Simulation summary

Compound  Symmetry  Theory  Result  measured
beta-selenious anhydride  -  r2SCAN+rVV10  frequency of the highest optical mode at q = 0 neglecting LO–TO splitting 927 1/cm; phonon frequency ω of the strongest Raman-active mode with 700 < ω < 1400 cm⁻¹ 885 1/cm; absolute Raman efficiency of the dominant line in the 700–1400 cm⁻¹ window 529.0 10⁻⁹ per cm and steradian; total Raman dS/dΩ (non-LO modes, 700–1400 cm⁻¹) 701.5 10⁻⁹ per cm and steradian; fraction of the full spectrum's integrated Raman intensity due to the strongest line from 700 to 1400 cm⁻¹ 20 %  -
Hg4B4O8·H2O  C2, #5  r2SCAN  frequency of the highest optical mode at q = 0 neglecting LO–TO splitting 3441 1/cm; absolute Raman efficiency of the dominant line in the 120–400 cm⁻¹ window 129.9 10⁻⁹ per cm and steradian; total Raman dS/dΩ (non-LO modes, 120–400 cm⁻¹) 398.0 10⁻⁹ per cm and steradian; fraction of the full spectrum's integrated Raman intensity due to the strongest line from 120 to 400 cm⁻¹ 8 %  -
LiSrH2F  P4mm, #99  r2SCAN  frequency of the highest optical mode at q = 0 neglecting LO–TO splitting 1194 1/cm; frequency of the most intense IR-active mode 626 1/cm; fraction of the total IR intensity in the strongest line 50 %; integrated intensity of the strongest infrared band 3040 km/mol per formula unit; total integrated infrared absorption intensity per unit volume 109.40 km/mol per Å³  -
M'-type lutetium orthotantalate  -  r2SCAN  frequency of the highest optical mode at q = 0 neglecting LO–TO splitting 821 1/cm; phonon frequency ω of the strongest Raman-active mode with 120 < ω < 400 cm⁻¹ 284 1/cm; absolute Raman efficiency of the dominant line in the 120–400 cm⁻¹ window 98.7 10⁻⁹ per cm and steradian; total Raman dS/dΩ (non-LO modes, 120–400 cm⁻¹) 280.2 10⁻⁹ per cm and steradian; Raman peak area ratio A(strongest, 120–400 cm⁻¹)/A(total above 50 cm⁻¹) for non-LO modes 13 %  -
HgPO3Br  P21  r2SCAN+rVV10  frequency of the highest optical mode at q = 0 neglecting LO–TO splitting 1243 1/cm; phonon frequency ω of the strongest Raman-active mode with 120 < ω < 400 cm⁻¹ 224 1/cm; absolute Raman efficiency of the dominant line in the 120–400 cm⁻¹ window 484.3 10⁻⁹ per cm and steradian; total Raman dS/dΩ (non-LO modes, 120–400 cm⁻¹) 746.2 10⁻⁹ per cm and steradian; fraction of the full spectrum's integrated Raman intensity due to the strongest line from 120 to 400 cm⁻¹ 30 %  -
potassium nickel(IV) periodate  P312, #149  r2SCAN+U  frequency of the highest optical mode at q = 0 neglecting LO–TO splitting 710 1/cm; strongest Raman mode frequency 603 1/cm; Raman efficiency of the most intense line above 50 cm⁻¹ 1703.9 10⁻⁹ per cm and steradian; Raman efficiency summed over all non-longitudinal modes above 50 cm⁻¹ 4151.4 10⁻⁹ per cm and steradian; integrated intensity of the strongest Raman peak relative to the total above 50 cm⁻¹ (LO modes excluded) 41 %  -
K3Na3(NO2)Br5  Cm, #8  r2SCAN  frequency of the highest optical mode at q = 0 neglecting LO–TO splitting 1355 1/cm; frequency of the most intense IR-active mode 1282 1/cm; fraction of the total IR intensity in the strongest line 49 %; integrated intensity of the strongest infrared band 1072 km/mol per formula unit; total integrated infrared absorption intensity per unit volume 5.85 km/mol per Å³  -
LaNbO4  I41/amd  r2SCAN  frequency of the highest optical mode at q = 0 neglecting LO–TO splitting 876 1/cm; phonon frequency ω of the strongest Raman-active mode with 700 < ω < 1400 cm⁻¹ 876 1/cm; absolute Raman efficiency of the dominant line in the 700–1400 cm⁻¹ window 186.9 10⁻⁹ per cm and steradian; total Raman dS/dΩ (non-LO modes, 700–1400 cm⁻¹) 315.0 10⁻⁹ per cm and steradian; fraction of the full spectrum's integrated Raman intensity due to the strongest line from 700 to 1400 cm⁻¹ 23 %  LaNbO4 (monoclinic fergusonite, C2/c): highest zone-centre phonon 803.4 cm⁻¹ (powder, 300 K, Raman spectroscopy)
rubidium thiocyanate  Pbcm, #57  r2SCAN+rVV10  frequency of the highest optical mode at q = 0 neglecting LO–TO splitting 2085 1/cm; phonon frequency ω of the strongest Raman-active mode with 120 < ω < 400 cm⁻¹ 155 1/cm; absolute Raman efficiency of the dominant line in the 120–400 cm⁻¹ window 181.2 10⁻⁹ per cm and steradian; total Raman dS/dΩ (non-LO modes, 120–400 cm⁻¹) 432.4 10⁻⁹ per cm and steradian; fraction of the full spectrum's integrated Raman intensity due to the strongest line from 120 to 400 cm⁻¹ 22 %  -
TiMoH3  P4/nmm, #129  r2SCAN  frequency of the highest optical mode at q = 0 neglecting LO–TO splitting 1354 1/cm; lowest optical phonon frequency 129 1/cm; vibrational frequency of hydrogen moving in phase with its own copies 1240 1/cm  -
YNiPt4  P-6m2  r2SCAN  frequency of the highest optical mode at q = 0 neglecting LO–TO splitting 249 1/cm; lowest optical phonon frequency 14 1/cm; vibrational frequency of yttrium moving in phase with its own copies 81 1/cm  -
SrMg2Bi2  P-3m1, #164  r2SCAN+rVV10  frequency of the highest optical mode at q = 0 neglecting LO–TO splitting 235 1/cm; Raman efficiency of the most intense line above 50 cm⁻¹ 1607.9 10⁻⁹ per cm and steradian; Raman efficiency summed over all non-longitudinal modes above 50 cm⁻¹ 4020.0 10⁻⁹ per cm and steradian; area of the most intense Raman band as a percentage of the total spectral area 40 %  -